## As6Mg7Sr2 (P-3m1, no. 164)
DFT-r2SCAN results
least direct gap in r2SCAN, from whose bands the model starts: 1.95 eV

## BaCuSeF (P4/nmm)
DFT-r2SCAN results
least direct gap in r2SCAN, from whose bands the model starts: 1.78 eV
lab value: optical gap = 3.0 eV (at about 300 K)

## mercury(II) molybdate (I41/a, no. 88)
DFT-r2SCAN results
least direct gap in r2SCAN, from whose bands the model starts: 2.21 eV

## Li3PS3Zn3 (Cmc21, no. 36)
DFT-r2SCAN results
least direct gap in r2SCAN, from whose bands the model starts: 2.16 eV

## ClHgI (Pmm2, no. 25)
DFT-r2SCAN results
least direct gap in r2SCAN, from whose bands the model starts: 1.25 eV

## MgNaSb (Pnma, no. 62)
DFT-r2SCAN results
least direct gap in r2SCAN, from whose bands the model starts: 1.85 eV

## InO3Rb2Sb (R3m, no. 160)
DFT-r2SCAN results
least direct gap in r2SCAN, from whose bands the model starts: 1.49 eV